{"compound": "B19 MoIr", "space_group": "Pmma", "experiment": "volume 14.64 Å³/atom (diffraction)", "method": "DFT (r2SCAN)", "mean atomic volume [Å³/atom]": 14.7}
{"compound": "YAsS", "space_group": "Pnma", "method": "DFT (r2SCAN)", "mean atomic volume [Å³/atom]": 21.1}
{"compound": "LiCo4GaO8", "space_group": "F-43m", "method": "r2SCAN+U", "mean atomic volume [Å³/atom]": 9.1}
{"compound": "Pb₂Sr", "space_group": "P-3m1", "method": "optB86b-vdW", "mean atomic volume [Å³/atom]": 34.5}
{"compound": "BeAu₂Pt₂", "space_group": "P6₃/mmc", "method": "DFT (r2SCAN)", "mean atomic volume [Å³/atom]": 14.9}
{"compound": "Au3BS3", "space_group": "P-3m1", "method": "r2SCAN+rVV10", "mean atomic volume [Å³/atom]": 25.9}
{"compound": "GeAs2", "space_group": "Pnma", "method": "r2SCAN+rVV10", "mean atomic volume [Å³/atom]": 23.8}
{"compound": "W₇Sc₈Gd₈TeO₄₈", "space_group": "P1", "method": "DFT (r2SCAN)", "mean atomic volume [Å³/atom]": 12.4}
{"compound": "Ti₄Pd₃CaO₁₂", "space_group": "I23", "experiment": "Ti4Pd3CaO12 (Im-3): volume 10.54 Å³/atom (300 K, diffraction)", "method": "DFT (r2SCAN)", "mean atomic volume [Å³/atom]": 10.5}
{"compound": "NiGa4Al5", "space_group": "P4/mmm", "method": "DFT (r2SCAN)", "mean atomic volume [Å³/atom]": 15.5}
{"compound": "Zr₇Ca₂O₁₆", "space_group": "P-1", "method": "DFT (r2SCAN)", "mean atomic volume [Å³/atom]": 12.3}
{"compound": "HfGeNbN4", "space_group": "C2221", "method": "DFT (r2SCAN)", "mean atomic volume [Å³/atom]": 11.8}
{"compound": "ScGeSbTe₄", "space_group": "P2₁/m", "method": "DFT (r2SCAN)", "mean atomic volume [Å³/atom]": 31.8}
{"compound": "W₂TiO₆", "space_group": "P4₂/mnm", "method": "r2SCAN+U", "mean atomic volume [Å³/atom]": 11.3}
{"compound": "Ga₂PdTm", "space_group": "Cmcm", "experiment": "volume 17.85 Å³/atom (diffraction)", "method": "DFT (r2SCAN)", "mean atomic volume [Å³/atom]": 17.8}
{"compound": "Sr4Al2Ir2SbAsO6", "space_group": "P4mm", "method": "DFT (PBEsol)", "mean atomic volume [Å³/atom]": 15.3}
{"compound": "boron phosphide (BP)", "space_group": "R3m", "experiment": "BP (F-43m): volume 11.68 Å³/atom (diffraction)", "method": "hybrid DFT (HSE06)", "mean atomic volume [Å³/atom]": 11.6}
{"compound": "Ga₄OSe₄", "space_group": "Amm2", "method": "DFT (r2SCAN)", "mean atomic volume [Å³/atom]": 24.1}
{"compound": "PtSrSb", "space_group": "P-6m2", "method": "r2SCAN+rVV10", "mean atomic volume [Å³/atom]": 26.5}
{"compound": "Ga₂ZnON₂", "space_group": "Cmc2₁", "method": "hybrid DFT (HSE06)", "mean atomic volume [Å³/atom]": 11.6}
{"compound": "Pb3Sn", "space_group": "P63/mmc", "method": "r2SCAN+rVV10", "mean atomic volume [Å³/atom]": 29.4}
{"compound": "Al₆C₃N₂", "space_group": "R-3m", "experiment": "volume 11.08 Å³/atom (diffraction)", "method": "r2SCAN+rVV10", "mean atomic volume [Å³/atom]": 11.1}
{"compound": "Ga₂InN₃", "space_group": "Cmc2₁", "method": "r2SCANh", "mean atomic volume [Å³/atom]": 12.5}
{"compound": "In₂HgSe₂", "space_group": "R-3m", "method": "r2SCAN+rVV10", "mean atomic volume [Å³/atom]": 30.9}
{"compound": "In₄O₁₁N₂", "space_group": "C2/c", "method": "r2SCAN+rVV10", "mean atomic volume [Å³/atom]": 13.6}
{"compound": "K3SrO", "space_group": "Cmcm", "method": "DFT (r2SCAN)", "mean atomic volume [Å³/atom]": 53.1}
{"compound": "Al2C", "space_group": "R-3m", "method": "r2SCAN+D4", "mean atomic volume [Å³/atom]": 12.2}
{"compound": "CaAlSiO4F", "space_group": "C2/c", "experiment": "volume 10.75 Å³/atom (diffraction)", "method": "DFT (r2SCAN)", "mean atomic volume [Å³/atom]": 10.8}
{"compound": "Zn₄SiO₆", "space_group": "I-42d", "method": "hybrid DFT (HSE06)", "mean atomic volume [Å³/atom]": 12.2}
{"compound": "Sn₃LaTlSe₅", "space_group": "R3m", "method": "DFT (r2SCAN)", "mean atomic volume [Å³/atom]": 29.9}
{"compound": "Sn₃Ir₂Co", "space_group": "Amm2", "method": "DFT (r2SCAN)", "mean atomic volume [Å³/atom]": 19.0}
{"compound": "PbBa₂SbO₆", "space_group": "R-3", "method": "DFT (r2SCAN)", "mean atomic volume [Å³/atom]": 15.5}